DFT results

As measured, LaNbO4 (C2/c) has an optical gap of 4.35 eV (from a fit that allows for excitons, at an unstated temperature, by diffuse reflectance, on a powder). With r2SCAN meta-GGA, we obtain for fergusonite LaNbO4 in C2/c a calculated lowest direct bandgap of 4.40 eV.

Calculations on nickel tantalum telluride (NiTaTe) in P2₁/m with r2SCAN+rVV10 yield a V/N of 19.7 Å³/atom.

With r2SCAN meta-GGA, we obtain for EuTcO3 in I4/mcm a formation enthalpy of -2.42 eV/atom.

Calculations on BiSeI in Pnma with HSEsol yield a net spin moment of 0.00 Bohr magnetons per atom.

Calculations on Rb₂SnTeO₆ in P3̄1c with r2SCAN+rVV10 yield a calculated density of 5.15 g cm⁻³, a signed distance to the hull of all other phases (positive above) of -16 meV atom⁻¹ and a cohesion energy of 4.18 eV/atom.

Calculations on ordered Ga₀.₂Al₀.₈As in P2₁ with r2SCAN+rVV10 yield a V/N of 22.7 Å³/atom.

Calculations on Tl₂PbSb₂Te₅ in R3m with HSE06 hybrid DFT yield a calculated lowest direct bandgap of 0.41 eV.

Calculations on KBaWMoO6 in F-43m with r2SCAN+U yield a net spin moment of 0.00 Bohr magnetons per atom.

Calculations on FeNiSi2 in P21 with r2SCAN meta-GGA yield a calculated density of 6.54 g cm⁻³, a cohesion energy of 5.04 eV/atom and a DOS(EF) of 0.112 per eV per atom.

Calculations on yttrium magnesium phosphide (Y₄MgP₃) in P6₃/mmc with r2SCAN meta-GGA yield a V/N of 25.6 Å³/atom.

With r2SCAN meta-GGA, we obtain for Na3ZnH5 in I4/mcm a calculated electronic band gap of 3.95 eV.

With HSE06 hybrid DFT, we obtain for TiBAsO₆ in C2 a formation enthalpy of -2.17 eV/atom.

Calculations on cesium copper oxide (Cs₂CuO₃) in Cmcm with r2SCAN+rVV10 yield a calculated electronic band gap of 0.46 eV.

With a study of an altermagnet's splitting in HSE06 (with r2SCAN's k-mesh correction), we obtain for CrSbO₃ in Pnma (remark: from a coarse k-mesh) a mean altermagnetic spin-splitting energy calculated with the HSE06 hybrid functional of 0.043 eV.

Calculations on (NH₄)₂V₂HCl₅ in Pm with r2SCAN+rVV10 yield a maximum local magnetic moment of 1.85 μB, a magnetic polarization J of 0.00 T and an energy of the lowest non-ferromagnetic order relative to the ferromagnetic state of -231 meV per magnetic atom.

With r2SCAN+U, we obtain for rubidium uranium technetium oxide (Rb₂UTcO₆) in Fm3̄m a maximum local magnetic moment of 1.61 μB, a magnetic polarization J of 0.00 T and an energy of the lowest non-ferromagnetic order relative to the ferromagnetic state of -38.4 meV per magnetic atom.